First-principles data

Compound, Space group, System, Functional, Result, observed
zinc-blende aluminium phosphide, #216, +0.5% equibiaxial strain in (110), HSE06, computed energy gap 2.29 eV, unstrained AlP (F-43m): band gap = 2.45 eV (300 K)
cubic iron monosilicide, #221, +3% equibiaxial strain in (001), r2SCAN, mass per unit volume 6.582 g/cc; mean nearest-neighbour distance 2.397 Å; shortest Si nearest-neighbour distance 2.397 Å; longest Si–X distance (X = first-shell neighbor) 2.397 Å; ε⊥ (normal to the (001) plane) -1.511 %, unstrained FeSi (P213): density = 6.1 g/cm³ (300 K)
rhombohedral GeLiNO, #160, -, PET-OMat-S (machine-learned potential), bulk elastic modulus 96 GPa, -
rhombohedral HgPb3Se3Te, #160, -, HSEsol, computed energy gap 0.61 eV, -
tetragonal CaPRu2Si, #107, constrained to the SrRu2SiP lattice, r2SCAN, out-of-plane (c-axis) ρλ product 13.68 10⁻¹⁶ Ω m², -
trigonal CaO6PtRh, #149, -, PBEsol, bulk elastic modulus 105 GPa, -
MgBe4S2Se3, Imm2, -, r2SCAN, mass per unit volume 3.411 g/cc; mean nearest-neighbour distance 2.223 Å; lattice parameter a 3.644 Å; b-axis length 3.646 Å; lattice constant c 26.48 Å; mean distance d_avg of the 4 nearest atoms from the Mg site 2.508 Å, -
orthorhombic Ag2PbSeTe2, #36, constrained to the Ag2SnSeTe2 lattice, r2SCAN, mean nearest-neighbour distance 2.678 Å; mean distance d_avg of the 4 nearest atoms from the Pb site 2.800 Å, -
cubic AuHf2Pd, #225, -, WC, E_form -0.54 eV per atom, -
bct elemental silicon, #139, +0.75% [001] uniaxial strain, SCC-DFTB (tight binding), atomic volume 21.7 Å³ per atom, "unstrained Si (Fd-3m): volume = 20.02 Å³/atom (300 K, diffraction)"
rhombohedral ordered Sn0.25Si0.75, #166, -, GFN1-xTB (tight binding), atomic volume 24.1 Å³ per atom, -
Na2H2I3Br, Fmm2, -, PBEsol, E_form -0.82 eV per atom, -